Crystal; Symmetry; System; Functional; Result; experiment
FeNbO₄; F222, orthorhombic; point defect Mn_Fe, site fraction 1/8; PBE; "lattice parameter along the a axis 5.459 angstrom; lattice constant b 5.460 angstrom; c-axis lattice parameter 10.11 angstrom; average nearest-neighbor distance at the 6-coordinate dopant site 2.038 angstrom; volumetric strain based on volume per atom -0.007 %"; -
SnPb2Si3Ge6; P31m; In substituting for Pb, 1 in 6; r2SCAN; "lattice parameter along the a axis 7.149 angstrom; c-axis lattice parameter 6.930 angstrom; average nearest-neighbor distance at the 4-coordinate dopant site 2.586 angstrom; volumetric strain based on volume per atom -0.789 %"; -
SnSiO₄; P2₁, monoclinic; point defect N_O (site 3 of 8), site fraction 1/16; PBEsol; "lattice parameter along the a axis 7.498 angstrom; lattice constant b 7.532 angstrom; c-axis lattice parameter 7.531 angstrom; average nearest-neighbor distance at the 2-coordinate dopant site 1.709 angstrom; volumetric strain based on volume per atom 0.856 %"; -
Pb₄SSe₃; R3̄m, rhombohedral; point defect Sb_Se (site 1 of 2), site fraction 1/12; PBEsol; "lattice parameter along the a axis 4.274 angstrom; c-axis lattice parameter 42.10 angstrom; average nearest-neighbor distance at the 6-coordinate dopant site 3.066 angstrom; volumetric strain based on volume per atom 0.152 %"; -
Mn₂AlAs; P2₁, monoclinic; point defect Si_Al, 12.5% Si substitution; PBE; "lattice parameter along the a axis 4.707 angstrom; lattice constant b 4.716 angstrom; c-axis lattice parameter 4.788 angstrom; average nearest-neighbor distance at the 13-coordinate dopant site 2.699 angstrom; volumetric strain based on volume per atom -0.814 %"; -
tetragonal perovskite KNbO₃; -; -; r2SCAN; "lattice parameter along the a axis 3.976 angstrom; c-axis lattice parameter 4.105 angstrom"; a = 3.996, c = 4.063 Å (diffraction)
In₂Ga₂As₃Sb; R3m, rhombohedral; point defect Fe_Ga (site 2 of 2), site fraction 1/8; PBEsol; "lattice parameter along the a axis 4.199 angstrom; average nearest-neighbor distance at the 4-coordinate dopant site 2.410 angstrom; volumetric strain based on volume per atom -1.183 %"; -
cubic CaZrO₃; Pm3̄m, cubic; -; r2SCAN; lattice parameter along the a axis 4.115 angstrom; a = 4.02 Å (diffraction)
ZnCdTe2; P-4m2; Bi substituting for Cd, 25% Bi; r2SCAN; "lattice parameter along the a axis 4.464 angstrom; c-axis lattice parameter 6.656 angstrom; average nearest-neighbor distance at the 4-coordinate dopant site 3.037 angstrom; volumetric strain based on volume per atom 4.315 %"; -
TiTe2; Fd-3m; -; PBEsol; "lattice parameter along the a axis 10.80 angstrom; calculated density 6.399 g/cm³; average nearest-neighbor distance ⟨dNN⟩ 2.749 angstrom; shortest interatomic distance d_min 2.749 angstrom"; TiTe2 (P-3m1): density 6.28 g/cm³
AgInAsCl; P3m1, trigonal; point defect Zn_In, 25% Zn substitution; r2SCAN; "lattice parameter along the a axis 4.163 angstrom; c-axis lattice parameter 7.159 angstrom; average nearest-neighbor distance at the 4-coordinate dopant site 2.415 angstrom; volumetric strain based on volume per atom -4.362 %"; -
MgSn₄GeO₆; Pmm2, orthorhombic; point defect N_O (next to 2 Mg), site fraction 1/12; r2SCAN+rVV10; "lattice parameter along the a axis 3.800 angstrom; lattice constant b 11.17 angstrom; c-axis lattice parameter 4.669 angstrom; average nearest-neighbor distance at the 2-coordinate dopant site 2.043 angstrom; volumetric strain based on volume per atom -0.241 %"; -
MgZn₅O₆; R3, rhombohedral; point defect In_Zn (site 2 of 3), site fraction 1/10; PBE; "lattice parameter along the a axis 5.761 angstrom; c-axis lattice parameter 16.03 angstrom; average nearest-neighbor distance at the 4-coordinate dopant site 2.131 angstrom; volumetric strain based on volume per atom 3.519 %"; -
Ga2AlN3; Immm; Cd substituting for Ga, 1 in 10; PBEsol; "lattice parameter along the a axis 2.972 angstrom; lattice constant b 4.203 angstrom; c-axis lattice parameter 8.941 angstrom; average nearest-neighbor distance at the 6-coordinate dopant site 2.243 angstrom; volumetric strain based on volume per atom 2.878 %"; -
WMoSe₂Te₂; P6̄m2, hexagonal; point defect Sb_Te, 12.5% Sb substitution; rev-vdW-DF2; "lattice parameter along the a axis 3.389 angstrom; c-axis lattice parameter 13.67 angstrom; average nearest-neighbor distance at the 3-coordinate dopant site 2.796 angstrom; volumetric strain based on volume per atom -0.828 %"; -
Cd₃Hg₂SeTe₄; I4̄m2, tetragonal; -; r2SCAN; "lattice parameter along the a axis 4.597 angstrom; c-axis lattice parameter 32.21 angstrom; calculated density 6.479 g/cm³; average nearest-neighbor distance ⟨dNN⟩ 2.793 angstrom; average bond length from Hg to its 4 closest atoms 2.839 angstrom"; -
TaWS₄; Pm, monoclinic; -; r2SCAN+D3(BJ); "lattice parameter along the a axis 5.649 angstrom; lattice constant b 3.251 angstrom; c-axis lattice parameter 6.349 angstrom; calculated density 7.356 g/cm³; average nearest-neighbor distance ⟨dNN⟩ 2.420 angstrom; interaxial angle β in the conventional cell 107.4 degrees"; -
Ca₂AuAs; Immm, orthorhombic; ε_biaxial = -3%, strain plane (110) in the ordered-cell basis; PBEsol; "lattice parameter along the a axis 4.904 angstrom; lattice constant b 5.171 angstrom; c-axis lattice parameter 6.936 angstrom"; -
In₂GaAsSb₂; P3m1, trigonal; point defect Te_Sb (next to 1 Ga and 3 In), site fraction 1/12; PBEsol; "lattice parameter along the a axis 4.443 angstrom; c-axis lattice parameter 21.57 angstrom; average nearest-neighbor distance at the 4-coordinate dopant site 2.846 angstrom; volumetric strain based on volume per atom 0.819 %"; -
β-Bi₂Pd; -; -; r2SCAN+D3(BJ); "lattice parameter along the a axis 3.363 angstrom; c-axis lattice parameter 12.99 angstrom"; a = 3.362, c = 12.983 Å (body-centred tetragonal beta phase)
NbMoCN; P3m1; Hf substituting for Nb, 1 in 9; PBE; "lattice parameter along the a axis 2.942 angstrom; c-axis lattice parameter 5.781 angstrom; average nearest-neighbor distance at the 6-coordinate dopant site 2.274 angstrom; volumetric strain based on volume per atom 0.692 %"; -
WMo₃Se₅Te₃; P3m1, trigonal; -; rev-vdW-DF2; "lattice parameter along the a axis 3.389 angstrom; c-axis lattice parameter 26.82 angstrom"; -
ilmenite NaBiO₃; R3̄, rhombohedral; -; r2SCAN; "lattice parameter along the a axis 5.587 angstrom; c-axis lattice parameter 15.90 angstrom; calculated density 6.490 g/cm³; average nearest-neighbor distance ⟨dNN⟩ 2.146 angstrom; shortest interatomic distance d_min 2.094 angstrom"; a = 5.56, c = 16.02 Å (diffraction), density 6.5 g/cm³ (given as relative density)
W₂MoNbS₈; P6̄m2, hexagonal; -; PBE+D3(BJ); "lattice parameter along the a axis 3.187 angstrom; c-axis lattice parameter 24.05 angstrom"; -